Computed values

At the SOGGA level, NbCoP (P$\bar{6}$2m) shows a mean atomic volume of 12.4 A^3/atom.
At the MACE-MPA-0+D3(BJ) (machine-learned potential) level, Sr$_2$Ga$_2$Si$_2$PN$_5$ (P1) shows a mean atomic volume of 14.1 A^3/atom.
According to r2SCAN meta-GGA, Au$_5$Cu$_4$ (I4/mmm) has a mean atomic volume of 15.0 A^3/atom.
According to PET-OMAD-S (machine-learned potential), FeNi$_3$Al$_4$ (P4/mmm) (+2.4% biaxial strain in the (100) plane) has a mean atomic volume of 11.8 A^3/atom.
At the DFT (PBEsol) level, AuCuHgGeS$_4$ (I$\bar{4}$) shows a mean atomic volume of 20.8 A^3/atom.
At the DFT (PBEsol) level, K$_2$NbBiO$_6$ (Fm$\bar{3}$m) shows a mean atomic volume of 13.5 A^3/atom.
At the PBEsol+U level, Pd3CuAg2O6 (P2/m) shows a mean atomic volume of 12.7 A^3/atom.
At the rVV10 level, GeHgSe$_2$ (R3m) shows a mean atomic volume of 28.5 A^3/atom.
According to r2SCAN meta-GGA, HfPdAuIn (Imm2) has a mean atomic volume of 18.3 A^3/atom.
At the HSE06 hybrid DFT level, La$_2$Se$_3$ (Fddd) shows a mean atomic volume of 35.2 A^3/atom.
According to HSE06 hybrid DFT, MoNiAl$_2$ (Fm$\bar{3}$m) (+3% biaxial strain in the (001) plane) has a mean atomic volume of 13.8 A^3/atom.
At the HISS level, SnGe2SiO8 (P-4) shows a mean atomic volume of 17.6 A^3/atom.
According to DFT-LDA, Mn$_2$CoSn (F$\bar{4}$3m) has a mean atomic volume of 12.5 A^3/atom.
According to vdW-DF3-opt2, SiO$_2$ (Ibam) has a mean atomic volume of 12.8 A^3/atom. Experimentally, SiO2 (P3221) has a volume of 12.57 Å³/atom (diffraction).
According to r2SCAN meta-GGA, Ni$_2$B (P6$_3$/mmc) has a mean atomic volume of 9.1 A^3/atom. Measurements on Ni2B (I4/mcm) find a volume of 8.82 Å³/atom (diffraction).
According to PET-OMat-S (machine-learned potential), KAgAu$_2$Se$_2$ (C2/m) has a mean atomic volume of 31.0 A^3/atom.
At the DFT (PBEsol) level, CoNiHg$_2$ (P4/mmm) shows a mean atomic volume of 14.7 A^3/atom.
At the mBEEF level, PdIn$_2$ (I4/mcm) shows a mean atomic volume of 20.4 A^3/atom.
At the DFT (PBEsol) level, TaNi$_5$ (Cmmm) shows a mean atomic volume of 11.4 A^3/atom.
At the DFT (PBEsol) level, Pb$_3$SnO$_6$ (R$\bar{3}$) (+2% uniaxial strain along [11-20]) shows a mean atomic volume of 14.5 A^3/atom.
At the DFT (PBEsol) level, Hf$_3$TiRh$_2$ (P4mm) (-1.5% biaxial strain in the (001) plane) shows a mean atomic volume of 17.2 A^3/atom.
At the DFT (PBEsol) level, SiGe$_3$ (R3m) shows a mean atomic volume of 22.0 A^3/atom.
According to r2SCAN meta-GGA, BaSrPtGe (R3m) has a mean atomic volume of 36.5 A^3/atom.
According to PET-MAD-S 1.6 (machine-learned potential), Pb$_5$SnS$_5$Se (P3m1) (+2.4% biaxial strain in the (0001) plane) has a mean atomic volume of 27.4 A^3/atom.